Computed values

DFT-HSE06 gives ordered Mg0.25Zn0.75O in P-4m2 a calculated band gap of 2.9 eV. In the lab, Mg0.25Zn0.75O (alloy, wurtzite, P63mc) shows a band gap of 3.8 eV (film, 300 K, optical absorption).

DFT-r2SCAN gives AlMg2CaSrLiN4 in P21/m an electronic permittivity by r2SCAN of 5.07.

DFT-r2SCAN predicts that a (109)-oriented Cu2Pd2Er5 surface in I4/mmm has a surface energy of 1.2 J/m2.

r2SCAN+rVV10 gives a (101)-oriented MgAg2SiSe4 surface in I-4 a surface energy of 0.5 J/m2.

DFT-r2SCAN gives Sr2BaAs2 in P-3m1 a volume of 37 Å³/atom.

r2SCAN+rVV10 predicts that Al16Na3Ge2 in Cmmm has a shear modulus of 30 GPa and a Young's modulus of 75 GPa.

DFT-r2SCAN predicts that TlZnBO3 in P-1 has a density of 5.67 g/cm³, an energy above competing phases of 27 meV/atom and a cohesive energy of 4.88 eV/atom.

r2SCAN+rVV10 predicts that a (310)-oriented Sn2CsBr5 surface in I4/mcm has a surface energy of 0.2 J/m2.

DFT-r2SCAN gives GaTi3N in Cmcm a density of 5.58 g/cm³, an energy above competing phases of -64 meV/atom, a cohesive energy of 5.51 eV/atom and a states at Fermi level of 0.56 per eV per atom.

r2SCAN+rVV10 predicts that NbVPt4 in Pmmm has a shear modulus of 120 GPa and a Young's modulus of 313 GPa.

DFT-r2SCAN gives PbTlTa2Hf5B10 in P3m1 a calculated band gap of 0.0 eV.

DFT-HSE06 predicts that SrSiF in R-3m has a calculated band gap of 0.8 eV.

r2SCAN+rVV10 predicts that a (01-15)-oriented In2Pt3P2 surface in R-3m has a surface energy of 1.1 J/m2.

DFT-r2SCAN predicts that LiSr3AlSb2Se2 in P21/c has a net magnetic moment of 0.0 μB/atom.

DFT-r2SCAN predicts that ScAg2In in Fm-3m has a density of 8.15 g/cm³, an energy above competing phases of -34 meV/atom, a cohesive energy of 3.38 eV/atom and a states at Fermi level of 0.38 per eV per atom.

DFT-r2SCAN gives interstitial H in Ti2Ge3Si in C2221 a binding energy of one added H atom of -0.50 eV, a volume that one added H atom takes up of 2.7 Å³ and a change of the cell's net moment with one H atom added of 0.00 μB.

DFT-r2SCAN gives ordered Pt2Ga0.5Al0.5Ge in Pm a bulk modulus of 162 GPa.

DFT-r2SCAN gives ZnZrAs2 in Pmmn a density of 6.82 g/cm³, an energy above competing phases of 52 meV/atom, a cohesive energy of 3.95 eV/atom and a states at Fermi level of 0.28 per eV per atom.

r2SCAN+rVV10 predicts that a (001)-oriented Ga4La3Ba surface in Pmmm (alt. termination) has a surface energy of 0.6 J/m2.

band alignment (HSE06, as a correction to r2SCAN) gives a (110)-oriented ZnLi6O4 surface in Cmcm (against: InP) (remark: from the mean of two faces 0.7 eV apart) a barrier for electrons from InP by HSE06 of 4.13 eV, a barrier for holes from InP by HSE06 of -0.44 eV and a limiting barrier from InP by HSE06 of -0.44 eV.

DFT (LDA) gives Sn4Rh3Sb3O20 in Cmm2 a density of 7.23 g/cm³.

DFT-r2SCAN gives calcium metagermanate in C2/c a formation energy of -2.5 eV/atom. As measured, CaGeO3 (P-1) has a formation enthalpy of -1280 kJ/mol (298 K, thermochemical tables).

r2SCAN+U gives a neutral O vacancy in Mg3MnO4 in I4/mmm (O-rich) a formation energy of 6.6 eV.

r2SCAN+U predicts that a (211)-oriented W4RuMg3O16 surface in P-1 (remark: with the H2O split) has an adsorption energy of H2O on a metal or metalloid ion of -2.58 eV and an adsorption energy of CO on a metal or metalloid ion less that of H2O of 0.93 eV.

DFT-r2SCAN gives Zr2ON2 in C2/m a volume of 12 Å³/atom.

DFT-r2SCAN gives Mn2Pd3Pb in P4/nmm a net magnetic moment of 0.0 μB/atom.

DFT-r2SCAN predicts that ordered ScSe0.25S0.75 in Cmmm has a bulk modulus of 100 GPa.

revTPSS gives Cu3Au-type Pt3Sc a calculated band gap of 0.0 eV.

DFT-r2SCAN gives the neutral point defect V_Ni in Sn3InNi4TaHf3 in P-4m2 a change of the net moment by a vacancy of 0.00 μB.

r2SCAN+rVV10 gives a (101)-oriented SnCd14Te16 surface in I-42m (remark: may be polar) a surface energy of 0.4 J/m2.

r2SCAN+rVV10 gives TaSr3As3O in Pnma a shear modulus of 24 GPa and a Young's modulus of 61 GPa.

r2SCAN+U gives Ba3BeV4P8O32 in P1 (remark: the magnetic order is undecided) a largest atomic moment of 0.82 μB, a magnetisation of 0.07 T and a lead of parallel spins over the best other order of 0.0 meV per magnetic atom.